HSE06 run on Pb₆SSeTe₄ [Cm], biaxially strained by -3% in the (100) plane finished: lattice parameter a = 19.92 angstrom, lattice constant b = 4.364 angstrom, c = 8.817 angstrom, ρ = 8.286 g/cm³, nearest-neighbor distance averaged over all atoms = 3.020 angstrom, shortest bond length from Se to its first coordination sphere = 2.935 angstrom
r2SCAN run on PdSn₃ [Cmce] finished: lattice parameter a = 17.33 angstrom, lattice constant b = 6.509 angstrom, c = 6.533 angstrom, ρ = 8.340 g/cm³, nearest-neighbor distance averaged over all atoms = 2.818 angstrom, shortest bond length from Pd to its first coordination sphere = 2.805 angstrom [observed: a = 17.2, b = 6.47, c = 6.5 Å (diffraction, on the paper's own axes)]
r2SCAN run on Ti₂InN MAX phase, biaxially strained by +3% in the (0001) plane finished: lattice parameter a = 3.165 angstrom, c = 13.71 angstrom, ρ = 6.269 g/cm³, nearest-neighbor distance averaged over all atoms = 2.332 angstrom, shortest bond length from Ti to its first coordination sphere = 2.112 angstrom, longest center-to-vertex distance in the Ti coordination polyhedron = 2.112 angstrom [observed: unstrained Ti2InN (hexagonal, P63/mmc): a = 3.07, c = 13.97 Å, density = 6.54 g/cm³ (X-ray density)]
rev-vdW-DF2 run on N (nitrogen) [P1̄], 3 GPa finished: lattice parameter a = 3.488 angstrom, lattice constant b = 3.537 angstrom, c = 4.926 angstrom, ρ = 1.547 g/cm³, nearest-neighbor distance averaged over all atoms = 1.107 angstrom, shortest bond length from N to its first coordination sphere = 1.107 angstrom [observed: N2 (solid) at ambient pressure: density = 1016 kg/m³ (30 K)]
r2SCAN run on orthorhombic zinc germanium nitride [Pna2₁] finished: lattice parameter a = 5.453 angstrom, lattice constant b = 6.434 angstrom, c = 5.193 angstrom, ρ = 6.052 g/cm³, nearest-neighbor distance averaged over all atoms = 1.900 angstrom [observed: a = 5.467, b = 6.446, c = 5.191 Å (powder XRD, on the paper's own axes)]
r2SCAN run on SrMg2Ir4Si4 [I-42m] finished: lattice parameter a = 6.992 angstrom, c = 8.059 angstrom, ρ = 8.575 g/cm³, nearest-neighbor distance averaged over all atoms = 2.463 angstrom, shortest bond length from Mg to its first coordination sphere = 2.829 angstrom, longest center-to-vertex distance in the Mg coordination polyhedron = 2.935 angstrom
HSE06 run on ordered Ge₁.₅Si₁.₅N₄ [R3], -3% strain applied along the [0001] axis finished: lattice parameter a = 9.399 angstrom, c = 5.561 angstrom, ρ = 4.850 g/cm³, nearest-neighbor distance averaged over all atoms = 1.750 angstrom, shortest bond length from N to its first coordination sphere = 1.715 angstrom, longest center-to-vertex distance in the N coordination polyhedron = 1.834 angstrom
PBEsol run on GdCuO2 [R-3m] finished: lattice parameter a = 3.589 angstrom, c = 16.93 angstrom, ρ = 6.668 g/cm³, nearest-neighbor distance averaged over all atoms = 1.928 angstrom
r2SCAN run on orthorhombic-I ZrO2 [Pbca], +0.8% biaxial strain in the (001) plane finished: lattice parameter a = 5.142 angstrom, lattice constant b = 10.18 angstrom, c = 5.243 angstrom, ρ = 5.964 g/cm³, nearest-neighbor distance averaged over all atoms = 2.096 angstrom, shortest bond length from O to its first coordination sphere = 2.062 angstrom [observed: ZrO2 (Pbca): a = 10.086, b = 5.261, c = 5.091 Å (powder, time-of-flight neutron diffraction, on the paper's own axes); unstrained ZrO2 (phase not stated): density = 5.75 g/cm³ (ceramic, listed as bulk density)]
HSE06 run on ordered CdSe₀.₁₂₅S₀.₃₇₅Te₀.₅ [Pm], 1 GPa finished: lattice parameter a = 7.604 angstrom, lattice constant b = 4.390 angstrom, c = 14.61 angstrom, ρ = 5.480 g/cm³, nearest-neighbor distance averaged over all atoms = 2.643 angstrom, shortest bond length from S to its first coordination sphere = 2.527 angstrom
HSE06 run on ZnIn₂GeO₆ [R3], -1.6% strain applied along the [0001] axis finished: lattice parameter a = 5.287 angstrom, c = 13.78 angstrom, ρ = 6.926 g/cm³, nearest-neighbor distance averaged over all atoms = 1.959 angstrom, shortest bond length from In to its first coordination sphere = 2.107 angstrom, longest center-to-vertex distance in the In coordination polyhedron = 2.243 angstrom
r2SCAN run on Ca5Pt4 [C2/m], +2.25% biaxial strain in the (001) plane finished: lattice parameter a = 10.84 angstrom, lattice constant b = 4.414 angstrom, c = 10.02 angstrom, ρ = 7.398 g/cm³, nearest-neighbor distance averaged over all atoms = 2.840 angstrom, shortest bond length from Ca to its first coordination sphere = 2.856 angstrom
HSE06 run on MgAl₁₀O₁₆ [R3m], +1.6% strain applied along the [11̄00] axis finished: lattice parameter a = 5.716 angstrom, c = 27.03 angstrom, ρ = 3.622 g/cm³, nearest-neighbor distance averaged over all atoms = 1.817 angstrom, shortest bond length from Al to its first coordination sphere = 1.749 angstrom, longest center-to-vertex distance in the Al coordination polyhedron = 2.046 angstrom
r²SCAN+D3(BJ) run on C₄H₁₀NO₅Re [Pca2₁], 2 GPa finished: lattice parameter a = 12.03 angstrom, lattice constant b = 5.447 angstrom, c = 10.72 angstrom, ρ = 3.198 g/cm³, nearest-neighbor distance averaged over all atoms = 1.247 angstrom, shortest bond length from H to its first coordination sphere = 1.028 angstrom [observed: C4H10NO5Re (Pca21): a = 12.44, b = 5.748, c = 11.042 Å (100 K, diffraction, on the paper's own axes)]
r2SCAN run on TaGeW₂Si₂ [Amm2] finished: lattice parameter a = 3.351 angstrom, lattice constant b = 4.292 angstrom, c = 12.54 angstrom, ρ = 12.48 g/cm³, nearest-neighbor distance averaged over all atoms = 2.576 angstrom, shortest bond length from Ge to its first coordination sphere = 2.636 angstrom
r²SCAN+rVV10 run on Bi₃GaS₃Te₃ [Pm], biaxially strained by +1.2% in the (001) plane finished: lattice parameter a = 7.216 angstrom, lattice constant b = 4.167 angstrom, c = 10.49 angstrom, ρ = 6.492 g/cm³, nearest-neighbor distance averaged over all atoms = 2.681 angstrom, shortest bond length from Te to its first coordination sphere = 2.692 angstrom
r2SCAN run on CoNi₃Sn₂ [P3̄m1], biaxially strained by -1.2% in the (0001) plane finished: lattice parameter a = 4.171 angstrom, c = 5.270 angstrom, ρ = 9.880 g/cm³, nearest-neighbor distance averaged over all atoms = 2.491 angstrom, shortest bond length from Sn to its first coordination sphere = 2.419 angstrom, longest center-to-vertex distance in the Sn coordination polyhedron = 2.799 angstrom
PBEsol run on NbMoRuCo [F4̄3m] finished: lattice parameter a = 6.079 angstrom, ρ = 10.32 g/cm³, nearest-neighbor distance averaged over all atoms = 2.632 angstrom, shortest bond length from Mo to its first coordination sphere = 2.632 angstrom, longest center-to-vertex distance in the Mo coordination polyhedron = 2.632 angstrom
r2SCAN run on Cu2HgGeSeTe3 [Cm] finished: lattice parameter a = 8.609 angstrom, lattice constant b = 8.628 angstrom, c = 7.249 angstrom, ρ = 6.562 g/cm³, nearest-neighbor distance averaged over all atoms = 2.520 angstrom, conventional unit cell angle β = 125.9 degrees
r²SCAN+D3(BJ) run on C₄H₁₀F₄GeS₂ [P2₁/c], 6 GPa finished: lattice parameter a = 6.480 angstrom, lattice constant b = 10.66 angstrom, c = 11.06 angstrom, ρ = 2.594 g/cm³, nearest-neighbor distance averaged over all atoms = 1.315 angstrom, shortest bond length from C to its first coordination sphere = 1.080 angstrom [observed: C4H10F4GeS2 (P21/c): a = 7.115, b = 11.182 Å (single crystal, 120 K, single-crystal X-ray diffraction, on the paper's own axes)]
HSE06 run on Ta₄Co₅P₅ [I4̄], 4 GPa finished: lattice parameter a = 8.536 angstrom, c = 5.448 angstrom, ρ = 9.815 g/cm³, nearest-neighbor distance averaged over all atoms = 2.321 angstrom, avg. 1NN shell distance (Co site) = 2.340 angstrom
r2SCAN run on ordered Ge₀.₈₇₅Si₀.₁₂₅ [P4̄m2], biaxially strained by -0.8% in the (001) plane finished: lattice parameter a = 3.962 angstrom, c = 11.31 angstrom, ρ = 5.020 g/cm³, nearest-neighbor distance averaged over all atoms = 2.428 angstrom, shortest bond length from Si to its first coordination sphere = 2.407 angstrom, longest center-to-vertex distance in the Si coordination polyhedron = 2.407 angstrom
r2SCAN run on RbCoGaF₆ [P312] finished: lattice parameter a = 5.276 angstrom, c = 6.066 angstrom, ρ = 3.726 g/cm³, nearest-neighbor distance averaged over all atoms = 2.017 angstrom
r2SCAN run on PtPd₂In [P4/mmm] finished: lattice parameter a = 4.038 angstrom, c = 3.952 angstrom, ρ = 13.47 g/cm³, nearest-neighbor distance averaged over all atoms = 2.825 angstrom
r2SCAN run on Ga₄NbO₈ [C2/m] finished: lattice parameter a = 12.47 angstrom, lattice constant b = 3.002 angstrom, c = 9.828 angstrom, ρ = 5.530 g/cm³, nearest-neighbor distance averaged over all atoms = 1.886 angstrom, conventional unit cell angle β = 125.3 degrees
r2SCAN run on WGeO₄ [Pnna] finished: lattice parameter a = 5.546 angstrom, lattice constant b = 11.42 angstrom, c = 4.986 angstrom, ρ = 6.743 g/cm³, nearest-neighbor distance averaged over all atoms = 1.866 angstrom, shortest bond length from W to its first coordination sphere = 1.809 angstrom
PBEsol run on MnAu₅ [Pmmn] finished: lattice parameter a = 3.880 angstrom, lattice constant b = 8.767 angstrom, c = 5.843 angstrom, ρ = 17.37 g/cm³, nearest-neighbor distance averaged over all atoms = 2.807 angstrom, shortest bond length from Mn to its first coordination sphere = 2.801 angstrom
r2SCAN run on MgPd₂Ag [Fm3̄m] finished: lattice parameter a = 6.329 angstrom, ρ = 9.040 g/cm³, nearest-neighbor distance averaged over all atoms = 2.740 angstrom
PBEsol run on Co4NiAl3 [P4mm] finished: lattice parameter a = 2.911 angstrom, c = 10.93 angstrom, ρ = 6.730 g/cm³, nearest-neighbor distance averaged over all atoms = 2.391 angstrom, shortest bond length from Ni to its first coordination sphere = 2.364 angstrom, longest center-to-vertex distance in the Ni coordination polyhedron = 2.542 angstrom
PBEsol run on NpBr4 [I41/amd] finished: lattice parameter a = 8.672 angstrom, c = 7.914 angstrom, ρ = 6.213 g/cm³, nearest-neighbor distance averaged over all atoms = 2.771 angstrom, shortest bond length from Np to its first coordination sphere = 2.771 angstrom, longest center-to-vertex distance in the Np coordination polyhedron = 3.008 angstrom
r2SCAN run on Ti₂ZnN MAX phase, biaxially strained by +2% in the (0001) plane finished: lattice parameter a = 3.069 angstrom, c = 13.19 angstrom, ρ = 5.409 g/cm³, nearest-neighbor distance averaged over all atoms = 2.272 angstrom, shortest bond length from N to its first coordination sphere = 2.091 angstrom, longest center-to-vertex distance in the N coordination polyhedron = 2.091 angstrom
r2SCAN run on Pb₄Sn₃Se₂Te₅ [R3m], biaxially strained by -0.75% in the (0001) plane finished: lattice parameter a = 4.463 angstrom, c = 78.19 angstrom, ρ = 7.316 g/cm³, nearest-neighbor distance averaged over all atoms = 3.104 angstrom, shortest bond length from Sn to its first coordination sphere = 2.971 angstrom, longest center-to-vertex distance in the Sn coordination polyhedron = 3.264 angstrom